First-principles data

CsMnP in P4/nmm (spins alternating (110) planes) was studied in LDA, where its total magnetic moment per atom equals 0.00 μ_B/atom. Within MACE-MPA-0 (machine-learned potential), IrCuAl4 in P4/mmm is found to have a G_VRH of 54.62 GPa, a Young's modulus (Voigt–Reuss–Hill average) of 142.0 GPa, an elastic constant C11 of 219.8 GPa, an elastic constant C12 of 43.50 GPa, an elastic constant C13 of 72.72 GPa and an elastic constant C33 of 257.4 GPa. O3-type NaCrS2 was studied in PBEsol, where its softest optical mode frequency at q = 0 (negative if unstable) equals 142.3 1/cm. Within vdW-DF-C09, WRh in Pm-3m (remark: doubtful: the cell is unstable against strain in DFT) is found to have an elastic constant C11 of 46.66 GPa, an elastic constant C12 of 435.7 GPa and an elastic constant C44 of 90.14 GPa. Within PBE, NiMo2 in Fm-3m is found to have a calculated electronic band gap of 0.00 eV. CoSbS in P213 (-0.8% biaxial strain in the (001) plane) was studied in MACE-MPA-0+D3(BJ) (machine-learned potential), where its energy relative to the unstrained structure equals 2.056 meV atom⁻¹ and its average of the two in-plane principal stresses (tension taken as positive) equals -2.589 GPa. rhombohedral BaTiO3 in R3m (biaxially strained by -0.8% in the (10-10) plane) was studied in rigid-ion Morse (force field) (remark: without LO-TO splitting), where its highest Γ-point phonon frequency equals 659 1/cm. When unstrained BaTiO3 (R3m) is measured, the highest zone-centre phonon is 522 cm⁻¹ (single crystal, Raman scattering). Mg4VN4 in P-43m (biaxially strained by +1.2% in the (110) plane) was studied in PET-OMat-S (machine-learned potential), where its volume equals 12.6 Å3/atom. Within r2SCAN, antiperovskite Ni2Fe2N in P4/mmm is found to have a DOS near EF (about ±0.2 eV) of 0.642 states/eV per atom, a spin polarization ratio near the Fermi energy of -64.66 % and a largest single-site spin moment (m_max) of 2.631 Bohr magnetons. Within PBE, Sb2GaAs3 in Imm2 (lattice fixed to that of In2GaAs3) is found to have a DOS near EF (about ±0.2 eV) of 0.541 states/eV per atom. Within rSCAN, a sheet of MoSe2 is found to have a mean in-plane stiffness (2D Young's modulus) of 110.5 N/m. Within HSE06@PBE, chalcopyrite MgSiAs2 is found to have a calculated electronic band gap of 1.80 eV. When it is measured, the band gap is 1.83 eV. TiSiO4 in F-43m was studied in GW (G0W0 from PBE), where its calculated electronic band gap equals 7.17 eV. Within Stillinger-Weber (force field), CdZn6Se2Te5 in R3m (remark: without LO-TO splitting) is found to have a highest Γ-point phonon frequency of 305 1/cm. Within PBE, GaAlP2 in P3m1 (+1.6% [0001] uniaxial strain) is found to have a me* of 0.29 m_0. orthorhombic tridymite (SiO2) in C2221 (-1.2% [100] uniaxial strain) was studied in Tersoff (force field), where its volume equals 15.6 Å3/atom. As measured, unstrained SiO2 (C2221) has a volume of 15.08 Å³/atom (diffraction). NaGdO2 in I41/amd (biaxially strained by +1% in the (001) plane) was studied in PET-OMat-S (machine-learned potential) (remark: without LO-TO splitting), where its highest Γ-point phonon frequency equals 395 1/cm. Within r2SCAN, Sb2POCl in P4/nmm is found to have a calculated electronic band gap of 0.00 eV. In2AlP2As in Imm2 (-1% [010] uniaxial strain) was studied in HSE06@PBE, where its calculated electronic band gap equals 1.81 eV. Within SCAN, CuPt-ordered Ga2PAs (biaxially strained by -1% in the (0001) plane) is found to have an energy relative to the unstrained structure of 2.532 meV atom⁻¹ and an average of the two in-plane principal stresses (tension taken as positive) of -1.966 GPa. Within r2SCAN, HfWN2 in P-6m2 is found to have a lattice parameter a of 2.945 Å, a length of lattice vector c of 5.766 Å, a volumetric mass density of 14.97 g/cc, an average nearest-neighbour interatomic distance of 2.186 Å, a distance from nitrogen to the closest atom in its first coordination shell of 2.140 Å and a first-shell N bond distance (max.) of 2.601 Å. A sheet of FeS (uniaxial strain εyy = +0.75%, y in-plane and ⊥ shortest lattice vector) was studied in PBEsol, where its DOS near EF (about ±0.2 eV) equals 0.504 states/eV per atom, its energy relative to the unstrained structure equals 0.112 meV atom⁻¹ and its uniaxial stress as force per unit width (positive for tension) equals 0.304 N/m. HfZrC2 in R-3m (biaxially strained by +2% in the (0001) plane) was studied in PBEsol, where its DOS near EF (about ±0.2 eV) equals 0.148 states/eV per atom. TaW3 in Cmmm was studied in EAM (force field), where its G_VRH equals 128.2 GPa, its Young's modulus (Voigt–Reuss–Hill average) equals 333.2 GPa, its Poisson's ratio νH in the Hill approximation equals 0.299, its polycrystalline longitudinal sound velocity equals 4.897 km/s, its shear sound speed (polycrystalline) equals 2.621 km/s and its Debye temperature derived from elastic moduli equals 343.8 K.